First-principles data

At the PET-MAD-S 1.6 (machine-learned potential) level, ordered Al$_{0.5}$Ga$_{0.5}$N (P3m1) (3/3 superlattice) shows a bulk elastic modulus of 193 GPa. At the Stillinger-Weber (force field) level, ordered Hg$_{0.75}$Zn$_{0.25}$Se$_{0.5}$Te$_{0.5}$ (P3m1) shows a bulk elastic modulus of 50 GPa. According to DFT-r2SCAN, PdPtSi (P4/nmm) (1/1 superlattice) has a bulk elastic modulus of 199 GPa. According to SevenNet-0+D3(BJ) (machine-learned potential), NbSeSH (P3m1) (3 + 3 superlattice) has a bulk elastic modulus of 75 GPa. At the PET-OMat-S (machine-learned potential) level, Hf$_3$Nb$_3$Sn$_2$ (R$\bar{3}$) (2/2 superlattice) shows a bulk elastic modulus of 115 GPa. At the DFT-PBEsol level, ordered Na$_{0.5}$Li$_{0.5}$TaO$_3$ (R3) (1/1 superlattice) shows a bulk elastic modulus of 119 GPa. At the EAM (force field) level, FeCoNiPt (Pm) (2/2 superlattice) shows a bulk elastic modulus of 177 GPa. At the MACE-MPA-0 (machine-learned potential) level, ordered Cu$_5$Al$_{0.5}$In$_{0.5}$ (P$\bar{6}$2m) (1/1 superlattice) shows a bulk elastic modulus of 123 GPa. At the DFT-PBEsol level, GdInAl$_2$ (P4/mmm) shows a bulk elastic modulus of 72 GPa. At the DFT (LDA) level, FeCo$_4$ZnGa$_2$ (P4/mmm) shows a bulk elastic modulus of 228 GPa. At the DFT-r2SCAN level, ordered Mo$_{0.5}$W$_{0.5}$Si$_{0.5}$Ge$_{1.5}$ (Amm2) (1/1 superlattice) shows a bulk elastic modulus of 193 GPa. At the DFT-PBEsol level, SrLiP (P-6m2) shows a bulk elastic modulus of 46 GPa. According to SevenNet-l3i5 (machine-learned potential), HgGeBiSb (I212121) (1 + 1 superlattice) has a bulk elastic modulus of 38 GPa. According to DFT-PBEsol, CrHfCN (I$\bar{4}$m2) (1/1 superlattice) has a bulk elastic modulus of 242 GPa. According to CHGNet 0.3.0 (machine-learned potential), wurtzite zinc sulfide has a bulk elastic modulus of 67 GPa. When ZnS (P63mc) is measured, the bulk modulus is 76.4 GPa (single crystal). According to PET-OMat-S (machine-learned potential), BaSrMg6Ag4 (Pmma) (2 + 2 superlattice) has a bulk elastic modulus of 36 GPa.